Simulation summary

| Formula | Space group | Case | Theory | Remark | Total magnetic moment per atom [μB/atom] | expt. |
|---|---|---|---|---|---|---|
| Zr2TiVS8 | P-3m1 | at 4 GPa | SCAN | - | 0.09 | - |
| Gd2BiO2 | I4/mmm | +4.5% shear strain between [100] and [001] | PBEsol+U | - | 2.80 | - |
| Ta2Mn3Al | P4/mmm | - | LDA (VWN) | - | 0.26 | - |
| NdGeSi | Cmcm | - | PBEsol+SOC | - | 1.07 | - |
| MnTcF6 | Fm-3m | FM | hybrid DFT (HSE06) | - | 0.25 | - |
| MgFePdPt | Pmmm | - | DFT (r2SCAN) | - | 0.93 | - |
| Sr2FeNbO6 | Fm-3m | - | WC | - | 0.15 | - |
| VTe2 | P-6m2 | - | r2SCAN+rVV10 | - | 0.33 | - |
| MgCuZn2O4 | I-42m | - | DFT (PBEsol) | - | 0.12 | - |
| cubic BaFeO3 | Pm-3m | +2.4% strain along the [001] axis, no transverse cell relaxation | hybrid DFT (HSE06) | - | 0.80 | unstrained BaFeO3 (cubic perovskite, Pm-3m): saturation moment per atom = 0.7 μB (powder, in a saturating field, magnetisation) |
| ordered Ba1.5Sr0.5Ti2O5 | I4/mmm | - | r2SCAN+SOC | - | 0.03 | - |
| CrCu2ZnN | P4/mmm | (001) in-plane biaxial strain of -3% | DFT (PBEsol) | - | 0.24 | - |
| Zr3VTa6Si8 | P1 | - | hybrid DFT (HSE06) | - | 0.12 | - |
| ordered MnRu2Sb0.25As0.75 | Pm-3m | ε_[001] = -2.25%, uniaxial | AM05 | - | 0.99 | - |
| L10 MnGa | P4/mmm | - | DFT (PBEsol) | not the ground state | 0.00 | - |
| Mn2Ga5 | P4/mbm | pressure: 6 GPa | DFT-LDA | - | 0.51 | Mn2Ga5 (P4/mbm) at ambient pressure: saturation moment per atom = 0.3871 μB (magnetisation measurement) |
| Fe12Si5 | R32 | - | EV93 | - | 1.49 | - |
| Ta2WVTe8 | P3m1 | -0.8% biaxial strain in the (0001) plane | r2SCAN+rVV10 | doubtful | 0.08 | - |
| NiPtF6 | R-3 | - | hybrid DFT (HSE06) | - | 0.25 | saturation moment per atom = 0.136 μB (LiSbF6 type, 4.2 K, magnetization vs 1/H) |
| Ru3Co | Imm2 | - | hybrid DFT (HSE06) | - | 0.33 | - |
| MnRh7 | Fm-3m | - | DFT (r2SCAN) | - | 0.00 | - |
| MnAu4Mg3 | I4/mmm | - | DFT (r2SCAN) | - | 0.54 | - |
| Sc2FeZn4Ge2 | I4/mmm | - | DFT (PBEsol) | - | 0.20 | - |
| Rh3Ni2Cu | P3m1 | - | DFT (r2SCAN) | - | 0.60 | - |
| SrCaFeN2 | C2/m | ε_[100] = -2.25%, uniaxial | DFT (r2SCAN) | - | 0.00 | - |
| Cr3GaN | Cmcm | keeping the Ti3GaN lattice | hybrid DFT (HSE06) | - | 2.13 | - |
| cubic perovskite BaVO3 | - | - | DFT-LDA | doubtful | 0.00 | - |
| C14H22CuN4 | P-1 | - | rVV10 | - | 0.02 | - |
| CoCr2Se4 | C2/m | biaxially strained by +3% in the (001) plane, cell otherwise fixed | vdW-DF-C09 | - | 1.01 | - |
| Mn2CoPt2Ni3 | Amm2 | - | DFT (PBEsol) | - | 1.19 | - |
| Mn2FePt9 | P-3m1 | - | DFT-LDA | - | 1.07 | - |
| Sr3Mn2O5 | Cmmm | - | DFT (PBEsol) | - | 0.67 | - |